crystal; symmetry; system; method; volume [A^3/atom]; observed
hafnia; P4_2/nmc, tetragonal; (100) plane strained biaxially by +1.2%; HSE06; 11.0; unstrained HfO2 (P21/c): volume 11.53 Å³/atom (diffraction)